{"formula": "rutile-type silicon(IV) oxide", "xc": "SevenNet-l3i5+D3(BJ) (machine-learned potential)", "V/N [A^3/atom]": 7.9, "experiment": "volume = 7.77 Å³/atom (300 K, diffraction)"}
{"formula": "tetragonal potassium metaniobate", "case": "under +2.25% of biaxial strain in the (001) plane", "xc": "LDA", "unit-cell edge length a [Å]": 4.036, "c [Å]": 3.935, "experiment": "unstrained KNbO3 (tetragonal perovskite, P4mm): a = 3.997 Å"}